Within PBE, hexagonal MoP (uniaxial strain ∥ [11-20]: +1.6%) is found to have a length of lattice vector c of 3.183 Å, a density of 7.192 g/cm³, an average nearest-neighbour interatomic distance of 2.459 Å, a shortest P–X distance (X in the first shell) of 2.459 Å, a distance from P to its farthest first-shell neighbor of 2.468 Å and an average transverse strain of -0.390 %. Measurements on unstrained MoP (P-6m2) find a density of 7.34 g/cm³. Measurements on unstrained MoP (WC type, P-6m2) find a = 3.23, c = 3.2 Å.
Within SevenNet-0 (machine-learned potential), AgNbWO6 (space group R3) is found to have a min. optical phonon freq. at Γ (imag. as negative) of 30.67 cm^-1.
MgBi (space group P-6m2) (-1% biaxial strain in the (0001) plane) was studied in PBEsol, where its min. optical phonon freq. at Γ (imag. as negative) equals 109.5 cm^-1.
Within HSEsol, MnCr2O4 (space group I41md) (+3% equibiaxial strain in (100)) is found to have a computed minimum vertical band gap of 3.738 eV and a highest spin magnetic moment among all atomic sites of 4.477 μ_B. In experiments on unstrained MnCr2O4 (Fd-3m), the band gap is 2.5 eV (single crystal, 10 K, optical conductivity onset from reflectivity).